Computed values

Q: What does r²SCAN give for ilmenite-type ZnSiO3 (R-3) (at 10 GPa)?
A: The volume is 8.6 Å³ per atom.
Experiment gives ZnSiO3 (C2/c) at ambient pressure a volume of 11.05 Å³/atom (diffraction).

Task: estimate the BEEF-vdW result for S₃Se₃VZr₂ (P1).
Answer: volume 24.5 Å³ per atom

Q: What does PET-OMAD-S (machine-learned potential) give for Si₇Sn₅ (Cm)?
A: The volume is 27.2 Å³ per atom.

Task: estimate the HISS result for Fe₂Mn₂N (P4/mmm).
Answer: volume 12.6 Å³ per atom

Q: What does r2SCAN+D4 give for zinc blende strontium oxide?
A: The volume is 21.6 Å³ per atom.
As measured, SrO (Fm-3m) has a volume of 14.99 Å³/atom (diffraction).

Task: estimate the Hartree-Fock result for KLa₂NbO₆ (C2/m) (ε_biax = +3% in the (010) plane).
Answer: volume 17.3 Å³ per atom

Q: What does r²SCAN give for Li3SH (Pm-3m)?
A: The volume is 10.8 Å³ per atom.

Q: What does HISS give for Al₃N₇Y₄ (R3m)?
A: The volume is 11.7 Å³ per atom.

Q: What does SevenNet-l3i5 (machine-learned potential) give for Co₂Sn₃ (P3̄m1)?
A: The volume is 18.3 Å³ per atom.

Task: estimate the r²SCAN result for AgNiSrZn (R3m).
Answer: volume 22.0 Å³ per atom

Q: What does GGA-PBEsol give for Ta3VC4 (Pm-3m)?
A: The volume is 10.5 Å³ per atom.

Task: estimate the GGA-PBEsol result for CdO₂Zn (P4/mmm).
Answer: volume 11.5 Å³ per atom

Q: What does LDA give for RbKAuP (P21/m)?
A: The volume is 27.1 Å³ per atom.

Task: estimate the GGA-PBEsol result for CoNiZr₂ (P2₁/m) (P = 8 GPa).
Answer: volume 15.1 Å³ per atom

Q: What does GGA-PBEsol give for GaAlB2P4 (Cm)?
A: The volume is 15.5 Å³ per atom.

Task: estimate the GGA-PBEsol result for CCu₆Mg₂ (Fm3̄m).
Answer: volume 12.2 Å³ per atom

Q: What does optB88-vdW give for Si₄SrY (I4̄m2)?
A: The volume is 21.3 Å³ per atom.

Task: estimate the r²SCAN result for Mg6SSe2Te3 (Pm).
Answer: volume 29.1 Å³ per atom

Task: estimate the PET-OMAD-S (machine-learned potential) result for epsilon-manganese.
Answer: volume 10.3 Å³ per atom
In the lab, Mn (I-43m) shows a volume of 12.20 Å³/atom (diffraction).

Q: What does LDA+U give for titanium diselenide (TiSe₂) (P2₁/c)?
A: The volume is 19.6 Å³ per atom.
In the lab, TiSe2 (P-3m1) shows a volume of 21.60 Å³/atom (diffraction).

Task: estimate the SevenNet-0 (machine-learned potential) result for Pb₃S₄Sn (R3̄m) (ε_biax = +1.2% in the (0001) plane).
Answer: volume 26.8 Å³ per atom

Q: What does HSE06 give for Al5P3Sb2 (R3m) (-4.5% biaxial strain in the (10-10) plane)?
A: The volume is 22.4 Å³ per atom.

Q: What does r2SCAN-L give for SrCaO4 (C2) (-1.5% biaxial strain in the (001) plane)?
A: The volume is 13.7 Å³ per atom.

Task: estimate the MS2 result for gallium tantalate (GaTaO₄) (Cmmm).
Answer: volume 10.9 Å³ per atom

Task: estimate the MACE-MPA-0 (machine-learned potential) result for beta-germanium nitride.
Answer: volume 12.7 Å³ per atom

Task: estimate the BEEF-vdW result for Pt4Pd6LiNi (I4/mmm).
Answer: volume 15.0 Å³ per atom

Task: estimate the GGA-PBEsol result for Pd2Au2Al (I4/mmm).
Answer: volume 15.3 Å³ per atom

Task: estimate the rSCAN result for AuCa₂P (Fm3̄m).
Answer: volume 22.7 Å³ per atom

Q: What does HSE06 give for CdLaMgSc (F4̄3m) (ε_[100] = +1%, uniaxial)?
A: The volume is 27.0 Å³ per atom.

Q: What does LDA give for ruthenium sesquisilicide (Ru₂Si₃) (I4/mmm)?
A: The volume is 12.6 Å³ per atom.
As measured, Ru2Si3 (P-4c2) has a volume of 13.47 Å³/atom (diffraction).

Q: What does r2SCAN+SOC give for Nb2GaAl3 (R-3m)?
A: The volume is 15.6 Å³ per atom.

Task: estimate the GGA-PBEsol result for CdMgSe₄Zn₂ (P3m1).
Answer: volume 24.7 Å³ per atom